Simulation summary

compound, symmetry, case, method, remark, result, measured
TiGaSb, Fdd2, -, LDA, -, density of states within about 0.2 eV of the Fermi energy 0.377 states/eV per atom, -
NbW2MoS8, P-6m2, "antimony-for-sulfur substitution (Sb_S) (site 4 of 4), x_Sb = 12.5%", LDA, doubtful, density of states within about 0.4 eV of the Fermi energy 0.125 states/eV per atom, -
CuTe2I, P2_1/c, -, PBEsol, -, cell volume per atom 30.3 Å^3/atom, volume 30.99 Å³/atom (diffraction)
aluminum phosphate, I-4, "neutral aluminum-on-phosphorus antisite (Al_P), -1.5% biaxial strain in the (001) plane, 48-atom supercell", PBEsol, -, average outward breathing displacement of the defect's nearest neighbours 0.174 Å; maximum host-atom displacement 0.293 Å, -
(11-20)-oriented ordered MgS0.25Se0.75 surface, R3m, 8.2 Å thick, HSE06, -, E_vac − E_VBM 6.96 eV, -
(001)-oriented B20 PtAl surface, -, 9.7 Å thick, PBEsol, -, density of states within about 0.2 eV of the Fermi energy 0.326 states/eV per atom, -
BiSbTe3, R3m, "2D sheet, 3L", r²SCAN+rVV10, doubtful, electron affinity 4.45 eV, -
Ga2TeSe, P-6m2, "Cd substituting for Ga (next to 1 Ga and 3 Te), 1 in 16", PBE+D3(BJ), -, unit-cell parameter a 3.938 Å; c-axis lattice parameter 16.36 Å; mean dopant-site bond length (CN = 4) 2.713 Å; relative variation of the volume per atom -0.308 %, -
delta-GaSe, P63mc, "sheet, 1 layer", r²SCAN+D3(BJ), -, cleaving energy 0.26 J/m², -
(11-20)-oriented WZ gallium arsenide surface, -, 4.1 Å thick, PBE, -, electron affinity 3.69 eV, GaAs (F-43m): electron affinity 4.1 eV
ordered Cd0.2Zn0.8S, Cm, "neutral missing zinc atom (v_Zn) (site 4 of 4), 30-atom supercell", PBE, "doubtful: the moment doesn't fit the electron count, so bands are partly filled on this k-mesh", net μ_spin per cell 0.809 μB; largest local magnetic moment (spin contribution) 0.105 μB, -
ordered Mo0.5W0.5O3, P4mm, -, PBE, doubtful, c-axis lattice parameter 4.064 Å, -
ordered Ga0.5Al0.5N, P3m1, "neutral interstitial gallium (Ga_i), 36-atom simulation cell, with respect to the elemental phases", LDA, doubtful: it includes the strain energy of another functional's geometry, E_form 8.89 eV, -
(10-10)-oriented hcp palladium surface, -, 11.8 Å thick, r2SCAN, doubtful, surface energy σ 1.53 J/m², "Pd (fcc, Fm-3m): mean surface energy 2.1 J/m²"
In2AlN3, P3m1, -, optB88-vdW, -, calculated energy gap between occupied and unoccupied states 0.195 eV, -
HfZr3, P-6m2, "(11-20) surface, 7.9 Å film", RPBE, -, density of states within about 0.2 eV of the Fermi energy 0.976 states/eV per atom, -